* K₃Na(NO₃)₄ in R3, no. 146: r2SCANh cell volume per atom 14.3 Å³ per atom
* NdBi2O4Cl in P4/mmm: r2SCAN+rVV10 cell volume per atom 17.2 Å³ per atom; vs measured: volume 17.16 Å³/atom (diffraction)
* CoPS in P213: r2SCAN+rVV10 cell volume per atom 13.1 Å³ per atom
* TaO(PO₄) in P4/nmm, no. 129: PBE cell volume per atom 12.3 Å³ per atom; vs measured: TaO(PO4) (P21/c): volume 14.08 Å³/atom (diffraction)
* Hg2Pd3VSe6 in P-3m1: r2SCAN cell volume per atom 21.1 Å³ per atom
* LaNi₅P₃ in Cmcm, no. 63: PBE cell volume per atom 13.7 Å³ per atom; vs measured: volume 13.62 Å³/atom (diffraction)
* MgCd₂WO₆ in R3, no. 146: HSEsol cell volume per atom 11.9 Å³ per atom
* NaFeIr2O8 in P2: r2SCAN+U cell volume per atom 11.1 Å³ per atom